DFT results

1. Cd3HgS2Te2 [R3m]: BEEF-vdW E_f -0.40 eV per atom
2. D019 Ti3Sn [P63/mmc]: GGA-PBEsol V/N 17.4 Å³/atom
3. SnSTe [P63mc]: rVV10 DOS near EF (about ±0.2 eV) 0.402 states/eV per atom
4. Zn4SSeTe2 [I-42m]: PET-OMAD-S (machine-learned potential) V/N 24.2 Å³/atom
5. TiAuZnAl [Pmmm]: GGA-PBEsol compression modulus 135 GPa
6. OsAsSe [P21/c]: GGA-PBEsol lowest zone-centre optic mode frequency (negative when imaginary) 112.6 cm⁻¹
7. YScAgIn [F-43m]: r²SCAN DOS near EF (about ±0.2 eV) 0.709 states/eV per atom, average Fermi velocity 2.886 10⁵ m/s, directionally averaged bare plasma frequency 2.943 eV, direction-averaged resistivity scaling figure of merit (ρ0λ) 20.57 10⁻¹⁶ Ω m²
8. wurtzite GaAs [P63mc], +3% biaxial strain in the (11-20) plane: GFN1-xTB (tight binding) V/N 25.1 Å³/atom [experiment: unstrained GaAs (F-43m): volume = 22.59 Å³/atom (diffraction)]
9. K2Ca2BiAs [P4mm], biaxial ε∥ = +1.5%, (001) plane: LDA V/N 35.0 Å³/atom
10. KCuF2 [R-3m]: GGA-PBEsol theoretical minimum vertical band gap 2.707 eV
11. CaZn3Se3Te [R3m]: r²SCAN+D3(BJ)-ATM theoretical band gap 1.22 eV
12. Ge2STeSe2 [Cm]: rVV10 (remark: doubtful: the gap is so narrow that the bands may be inverted) electron effective mass 0.41 mₑ
13. Mn2AlGe [I4mm], +1% uniaxial strain along [110]: HSEsol (remark: doubtful: the average over energy may be far from the value at the Fermi level itself, and can even change the other way) DOS near EF (about ±0.2 eV) 0.238 states/eV per atom
14. zirconium trisulfide (ZrS3) [P21/m], uniaxial strain ε = -2% along [100]: LDA E_strain 3.013 meV/atom, uniaxial stress (tension positive) -2.543 GPa
15. ZrV5Ga2N2 [Amm2]: vdW-DF3-opt1 DOS near EF (about ±0.2 eV) 0.826 states/eV per atom
16. Mg3Sc3Cu2 [P-62m]: r²SCAN+rVV10 E_f -0.11 eV per atom
17. Cd5HgTe6 [P31m]: Stillinger-Weber (force field) Voigt–Reuss–Hill shear modulus 18.95 GPa, polycrystalline Young's modulus (Hill) 49.51 GPa, Γ-point frequency of the computational cell's topmost phonon branch 201.3 cm⁻¹, mixing energy relative to CdTe and HgTe in the P63mc structure 0.009 meV/atom, isotropic Poisson ratio (VRH) 0.306, polycrystalline longitudinal elastic wave velocity vl 3.300 km/s
18. Mg2Zn4Se3Te3 [P3m1]: PET-OMAD-S (machine-learned potential) compression modulus 49 GPa
19. Ba3STe2 [P-3m1]: GGA-PBEsol (remark: without LO-TO splitting) ω_max(Γ) 183 cm⁻¹
20. Cd2GeSiSb4 [I-4]: GGA-PBEsol (remark: without LO-TO splitting) ω_max(Γ) 322 cm⁻¹
21. Ag4Al [I4/m]: optPBE-vdW E_f -0.04 eV per atom
22. AuInSn [P42/mmc]: SCAN+rVV10 DOS near EF (about ±0.2 eV) 0.288 states/eV per atom, energy per atom referenced to the F-43m structure 1.42 meV/atom
23. YZrNb2Ge2 [P4mm]: HSE V/N 19.7 Å³/atom
24. LiAgGa2S4 [I-42m], biaxial ε∥ = +2.4%, (001) plane: SevenNet-l3i5 (machine-learned potential) E_strain 5.147 meV/atom, mean in-plane stress (negative in compression) 1.601 GPa